First-principles data

Calculations on Sc2PbSnO6 (R3) with LDA yield an average volume per atom of 13 Å3/atom.
With rVV10, we obtain for NiPtAl2 intermetallic (P4/mmm) an average volume per atom of 14 Å3/atom.
With r²SCAN, we obtain for L12 AlCu3 an average volume per atom of 12 Å3/atom.
Calculations on chalcopyrite MgSiSb2 with r²SCAN yield an average volume per atom of 30 Å3/atom.
With SevenNet-l3i5+D3(BJ) (machine-learned potential), we obtain for Ba3Sc3Ge2SbO14 (P321) an average volume per atom of 16 Å3/atom.
With r²SCAN+SOC, we obtain for IrRhPt10 (I4/mmm) (at 3 GPa) an average volume per atom of 15 Å3/atom.
Calculations on CaLa2VO6 (calcium lanthanum vanadium oxide) (R-3) with LC-ωPBE yield an average volume per atom of 13 Å3/atom.
Calculations on AgCuSn2 intermetallic (P4/mmm) with r²SCAN yield an average volume per atom of 20 Å3/atom.
With r²SCAN, we obtain for Cu2CaSiS4 (I-42m) an average volume per atom of 20 Å3/atom.
Calculations on SnSi4C5 (Imm2) with HSE06 yield an average volume per atom of 11 Å3/atom.
With PET-MAD-S 1.6+D3(BJ) (machine-learned potential), we obtain for W4S7Se (Cm) an average volume per atom of 18 Å3/atom.
Calculations on BeZnI3Br (P1) with r²SCAN+D3(BJ) yield an average volume per atom of 35 Å3/atom.
Calculations on BaCu2Sn2 intermetallic (C2/m) with PBEsol yield an average volume per atom of 23 Å3/atom.
Measurements on unstrained WB (I41/amd) find a volume of 10.27 Å³/atom (diffraction). Calculations on β-WB (Cmcm) (uniaxial strain ε = +1% along [001]) with r²SCAN+SOC yield an average volume per atom of 10 Å3/atom.
Calculations on Nb2InB2 (niobium indium boride) (Cmmm) with r²SCAN+SOC yield an average volume per atom of 14 Å3/atom.
Calculations on Mg2LiAlSe4 (magnesium lithium aluminum selenide) (Cm) with PBEsol yield an average volume per atom of 25 Å3/atom.
With SOGGA, we obtain for In2Te (indium telluride) (C2/m) ((001)-plane biaxial strain: -4.5%) an average volume per atom of 28 Å3/atom.
With PBEsol+D3(BJ), we obtain for Ga4Te3Se3 (P1) an average volume per atom of 26 Å3/atom.
With PET-OMAD-S (machine-learned potential), we obtain for LaAuGa6 (P4/mmm) (at 15 GPa) an average volume per atom of 17 Å3/atom.
In experiments on W (Im-3m), the volume is 15.85 Å³/atom (298 K, diffraction). With HSE06, we obtain for W (P6/mmm) an average volume per atom of 16 Å3/atom.
With r²SCAN, we obtain for InGa3Al4Sb8 (indium gallium aluminum antimonide) (R3m) an average volume per atom of 30 Å3/atom.
Experiment gives Au (P63/mmc) a volume of 17.77 Å³/atom (diffraction). Calculations on hcp Au (P63/mmc) (hexagonal close-packed starting structure) with EAM (force field) yield an average volume per atom of 17 Å3/atom.
With PBEsol, we obtain for Ba2Ag5LaSe5S (Cm) ((010)-plane biaxial strain: +1%) an average volume per atom of 25 Å3/atom.
Calculations on Sc4Se3SCl4 (Fmm2) ((001)-plane biaxial strain: +2%) with HSE06+D3(BJ) yield an average volume per atom of 24 Å3/atom.